DFT-LDA predicts that Ba3As2S8 (P-3m1) (-1.5% biaxial strain in the (0001) plane) has a hole mass (harmonic mean over directions) of 0.663 m_e.

SCAN predicts that Mg5PdIn2 (I4/mmm) (-1% biaxial strain in the (001) plane) has a theoretical band gap of 0.00 eV.

r2SCAN meta-GGA gives Co2Pd3Ni3 (Pm) a magnetic moment of 0.90 μB/atom.

rVV10 gives C15H10Se2 (P-1) a volume of 10.9 Å³/atom.

HSE06 hybrid DFT predicts that TaNb6WC4 (P3m1) (at 4 GPa) has a density of states within about 0.4 eV of the Fermi level of 0.280 states/eV per atom.

HSE06 hybrid DFT predicts that Ag3AsS4 (Pmn21) (+4.5% shear strain between [100] and [010]) has a theoretical band gap of 1.70 eV.

r2SCAN meta-GGA gives Mo2As3 (C2/m) (+0.8% biaxial strain in the (001) plane) a volume of 17.6 Å³/atom.

r²SCAN+rVV10 predicts that BeHgZn2S3Se (Cm) has a hole mass (harmonic mean over directions) of 0.434 m_e.

DFT (PBEsol) predicts that Nb5CoSi2 (P-4m2) has a theoretical band gap of 0.00 eV.

r2SCAN meta-GGA predicts that ZrCo3Ge2Si2 (Pm) has a bulk modulus of 146 GPa.

r²SCAN+rVV10 gives ordered PbSe0.5Te0.5 (Pmn21) a density of 8.065 g/cm³, a mean distance to the nearest neighbour of 3.065 Å, a lattice constant a of 4.473 Å, a lattice constant b of 12.65 Å, a lattice constant c of 4.518 Å and a mean distance from the Pb site to its 3 nearest neighbours of 3.079 Å.

HSEsol gives Mg2FeO4 (Cmmm) (spins parallel) a magnetic moment of 0.29 μB/atom.

DFT (PBEsol) predicts that InNiF6 (R-3) (no spin) has a theoretical band gap of 0.00 eV.

HSE06 hybrid DFT gives ordered Mg0.5Cd0.25Hg0.25Te (I-4) (+1.5% biaxial strain in the (001) plane) a theoretical band gap of 1.82 eV.

MACE-MPA-0 (machine-learned potential) predicts that Ca2Sc3S6 (C2/m) has a formation energy of -2.03 eV/atom.

SCAN predicts that hexagonal close-packed Ru (+3.38% shear strain between [1-100] and [0001]) has a density of states within about 0.2 eV of the Fermi level of 0.768 states/eV per atom and a mean Fermi velocity of 6.723 10⁵ m/s.

r2SCAN meta-GGA predicts that TiAgF6 (Fm-3m) has a density of 3.348 g/cm³, a mean distance to the nearest neighbour of 1.912 Å, a lattice constant a of 8.118 Å and a mean distance from the Ti site to its 6 nearest neighbours of 1.873 Å.

DFT (PBEsol) gives KAg2AsO4 (I222) a lowest optical phonon at the zone centre (negative if imaginary) of 73.53 cm⁻¹.

PET-OMAD-S (machine-learned potential) gives Ba3Mg6Pt3Ag2Au (Fmm2) (-3% biaxial strain in the (010) plane) an energy relative to the unstrained cell of 11.49 meV/atom and a mean in-plane stress, positive in tension of -2.565 GPa.

r2SCAN meta-GGA gives Ti8Ge (I4/mmm) (+2% uniaxial strain along [110], other dimensions held) a mean distance to the nearest neighbour of 2.842 Å, a shortest distance from Ge to its first shell of neighbours of 2.825 Å and a longest distance from Ge to its first shell of neighbours of 2.934 Å.

r2SCAN meta-GGA predicts that N-Nb2O5 (-2.4% biaxial strain in the (001) plane) (remark: doubtful: the cell isn't fully relaxed) has a volume of 13.6 Å³/atom. Experiment gives unstrained Nb2O5 (C2/c) a volume of 11.91 Å³/atom (diffraction).

HSE06+D3 gives Zr2TiS4Se2 (P3m1) (+3% uniaxial strain along [11-20]) a theoretical band gap of 0.69 eV.

DD-PBE0 gives HT-CuCN (R3m) (on the lattice of AgCN) a theoretical smallest direct gap of 5.172 eV.

SCAN gives W3Mo4 (Fmm2) (at 6 GPa) a density of states within about 0.2 eV of the Fermi level of 0.526 states/eV per atom.